Q: What does r2SCAN+rVV10 give for trigonal Ca$_3$P$_2$ (P$\bar{3}$m1, No. 164)?
A: The volume per atom is 26.1 Å3/atom.

Q: What does DFT-r2SCAN give for tetragonal CaTiVIr$_2$ (I$\bar{4}$m2, No. 119)?
A: The volume per atom is 18.7 Å3/atom.

Q: What does DFT-r2SCAN give for cubic Ta$_4$Pt$_2$C (Fd$\bar{3}$m, No. 227)?
A: The volume per atom is 15.4 Å3/atom.

Task: estimate the DFT-r2SCAN result for tetragonal HfRu$_4$Zn$_2$Ge (P4/mmm, No. 123).
Answer: volume per atom 14.2 Å3/atom

Q: What does DFT-r2SCAN give for tetragonal CaRhN (P4/mmm, No. 123)?
A: The volume per atom is 16.1 Å3/atom.

Q: What does DFT-r2SCAN give for monoclinic Au$_4$InAl (C2/m, No. 12)?
A: The volume per atom is 17.9 Å3/atom.

Task: estimate the DFT-r2SCAN result for cubic NiRhCuAl (F$\bar{4}$3m, No. 216).
Answer: volume per atom 12.2 Å3/atom

Q: What does DFT-r2SCAN give for tetragonal Co$_2$ZnGa (I4/mmm, No. 139)?
A: The volume per atom is 11.7 Å3/atom.

Task: estimate the r2SCAN+rVV10 result for monoclinic CsKVS$_3$ (C2/m, No. 12).
Answer: volume per atom 29.7 Å3/atom

Q: What does DFT-r2SCAN give for monoclinic Sc$_6$CN$_2$S$_3$ (C2/m, No. 12)?
A: The volume per atom is 14.6 Å3/atom.

Task: estimate the DFT-r2SCAN result for tetragonal Sr$_2$CuZn$_7$ (P$\bar{4}$m2, No. 115).
Answer: volume per atom 19.7 Å3/atom

Task: estimate the DFT-r2SCAN result for orthorhombic Fe$_6$CoPd$_5$ (Immm, No. 71).
Answer: volume per atom 13.4 Å3/atom

Q: What does DFT-r2SCAN give for tetragonal Hf$_2$Pd$_9$Pt (P4/mmm, No. 123)?
A: The volume per atom is 15.6 Å3/atom.

Q: What does DFT-r2SCAN give for orthorhombic YSc$_2$Ir (Pnma, No. 62)?
A: The volume per atom is 23.2 Å3/atom.

Task: estimate the DFT-r2SCAN result for tetragonal Ca$_2$PtAu$_3$Sn$_4$ (P$\bar{4}$m2, No. 115).
Answer: volume per atom 23.8 Å3/atom

Q: What does r2SCAN+U give for triclinic BaHoFe$_4$O$_7$ (P1, No. 1)?
A: The volume per atom is 13.8 Å3/atom.

Task: estimate the r2SCAN+U result for ZnNiCoF6 (P-31c).
Answer: volume per atom 11.2 Å3/atom

Task: estimate the DFT-r2SCAN result for paulmooreite (Pb$_2$As$_2$O$_5$).
Answer: volume per atom 17.8 Å3/atom
Experimentally, it has a volume of 17.26 Å³/atom (diffraction).

Q: What does r2SCAN+rVV10 give for monoclinic CaNb$_2$F$_{12}$ (C2, No. 5)?
A: The volume per atom is 14.2 Å3/atom.

Task: estimate the DFT-r2SCAN result for tetragonal YMnFeB$_2$ (I$\bar{4}$m2, No. 119).
Answer: volume per atom 12.3 Å3/atom

Task: estimate the r2SCAN+rVV10 result for triclinic C$_{16}$H$_{12}$CdN$_{10}$S$_2$ (P$\bar{1}$, No. 2).
Answer: volume per atom 11.4 Å3/atom
Experiment gives it a volume of 12.01 Å³/atom (294 K, diffraction).

Task: estimate the r2SCAN+rVV10 result for monoclinic RbNaAgBi (P2$_1$/m, No. 11).
Answer: volume per atom 32.2 Å3/atom

Task: estimate the DFT-r2SCAN result for orthorhombic Cu$_5$ZnGaAl$_2$ (Cmc2$_1$, No. 36).
Answer: volume per atom 13.5 Å3/atom

Q: What does DFT-r2SCAN give for monoclinic Ca$_2$RhGa$_6$ (C2/m, No. 12)?
A: The volume per atom is 18.7 Å3/atom.